- Ba4Pd4Li3AuZn4 (R3m): PET-OMat-S (machine-learned potential) V/N 25.2 Å³/atom
- AuAgSn4 (P4/mmm): PET-OMat-S (machine-learned potential) V/N 26.1 Å³/atom
- C6H8N2O3 (C2/c), external pressure of 1.5 GPa: r2SCAN+D3(BJ) V/N 8.1 Å³/atom [experiment: C6H8N2O3 (C2/c) at ambient pressure: volume 9.15 Å³/atom (120 K, diffraction)]
- BaNbS3 (Pm-3m): LDA+SOC V/N 22.2 Å³/atom
- Ga5AgSeS7 (R3m): HSE V/N 19.7 Å³/atom
- Co3Pd2Ge3 (P3m1): GGA-PBEsol V/N 13.2 Å³/atom
- CoNiZrSi2 (F222): r²SCAN V/N 13.4 Å³/atom
- PbHg3S4 (P-43m): r²SCAN V/N 28.2 Å³/atom
- Mg2ScPt9 (R-3m): GGA-PBEsol V/N 17.1 Å³/atom
- AuNiS2 (P2/c): PET-OMat-S (machine-learned potential) V/N 17.4 Å³/atom
- Lu2Nb2SiO9 (C2/m): GGA-PBEsol V/N 11.8 Å³/atom
- Mg2LaTaO6 (R-3), external pressure of 5 GPa: PET-MAD-S 1.6 (machine-learned potential) V/N 12.4 Å³/atom
- CaAg6Ga2 (P4/mmm): MACE-MPA-0 (machine-learned potential) (remark: doubtful: it relaxed to a cell whose proportions differ from the given one's by over 8%) V/N 20.0 Å³/atom
- CdZn4S2Se3 (Imm2), (100) biaxial strain, ε = -1%: GGA-PBEsol V/N 21.8 Å³/atom
- ZrO2 (Pnma): rigid-ion Morse (force field) V/N 22.1 Å³/atom [experiment: ZrO2 (P21/c): volume 11.74 Å³/atom (diffraction)]
- SrCd2Pt (Cmcm): r²SCAN V/N 24.0 Å³/atom
- Sb4S3 (R-3m): DFT-LDA V/N 24.9 Å³/atom
- Ti2SnPtS8 (P2/m): GFN1-xTB (tight binding) (remark: doubtful: it relaxed to a cell whose proportions differ from the given one's by over 8%) V/N 16.6 Å³/atom
- La2Mn2Al2C (C2/m): r²SCAN V/N 20.9 Å³/atom
- In3Al4P4As3 (R3m), external pressure of 3 GPa: HSE V/N 22.8 Å³/atom
- ZnNbVO6 (Cm), [100] axis strained uniaxially by -2%: r²SCAN V/N 11.5 Å³/atom
- Co2B (I4/mcm), magnetic moments reversed on every other (001) plane: GGA-PBEsol V/N 8.3 Å³/atom [experiment: Co2B (I4/mcm): volume 8.85 Å³/atom (diffraction)]
- C9H5F3MoO3 (P1), external pressure of 4 GPa: HSE06+D3(BJ) V/N 9.9 Å³/atom [experiment: C9H5F3MoO3 (P1) at ambient pressure: volume 12.06 Å³/atom (123 K, diffraction)]
- Ba2SrCaS4 (P-1): PET-OMat-S+D3(BJ) (machine-learned potential) V/N 28.7 Å³/atom
- CdSn2Te3 (I4/mmm): MACE-MPA-0 (machine-learned potential) V/N 31.5 Å³/atom
- tetragonal CHN (I4mm), at 1 GPa: HSE06+D3 V/N 12.3 Å³/atom
- Pd8Te (I4/mmm), +0.75% uniaxial strain along [110]: GGA-PBEsol V/N 15.2 Å³/atom
- Pb4Sn3S6Se (Cm), [010] axis strained uniaxially by -1%: GGA-PBEsol V/N 25.0 Å³/atom
- Te (Pm-3m): PET-MAD-S 1.6 (machine-learned potential) V/N 32.5 Å³/atom [experiment: Te (P3121): volume 33.99 Å³/atom (diffraction)]
- Cs2CdGeO4 (I-4): HSE V/N 19.8 Å³/atom
- HfCrNb2C4 (C2/m): GGA-PBEsol V/N 10.7 Å³/atom
- C5H5FIN (P21/m): r2SCAN+D4 V/N 13.7 Å³/atom